Calculated properties

Formula & Symmetry & Functional & Result & experiment \\
\hline
AlAsO₃ & R-3, #148 & HSE06+D3 & fraction of the volume contraction along the least compressible direction 6.7 %; minimum shear modulus 8.7 GPa & - \\
WHfSi & Pnma, #62 & r2SCAN & E_f -0.65 eV atom⁻¹ & - \\
LiLa(CN2)2 & P21/m & the RPA on the bulk modulus (on r2SCAN's orbitals) & B_RPA 85.1 GPa & - \\
cubic CsClO4 & F-43m & r2SCAN & E_f -0.74 eV atom⁻¹ & CsClO4 (Pnma): formation enthalpy = -443.1 kJ/mol (298.15 K, evaluated thermochemical table) \\
CoFe2O4 & Imma & r2SCAN+U & net magnetic moment μ 0.43 μB/atom & CoFe2O4 (spinel, Fd-3m): saturation moment per atom = 0.529 μB (0 K) \\
GaCuSiSe₄ & I-4, #82 & r2SCAN+rVV10 & E_f -0.54 eV atom⁻¹ & - \\
rozenite (FeSO₄·4H₂O) & - & r2SCAN+U+rVV10 & crystal density 2.40 g cm⁻³; ΔE vs. competing phases 0 meV per atom & density = 2.28 g/cm³ (rozenite, calculated from X-ray cell) \\
zinc-blende InP & F-43m & a photovoltaic cell's simulation (drift-diffusion, with HSE06's gap and AMSET on r2SCAN's bands) & solar cell efficiency 18.6 %; FF (solar illumination) 77 %; J_sc/P_in under sunlight 339 mA/W; Voc (solar illumination) 0.71 V & - \\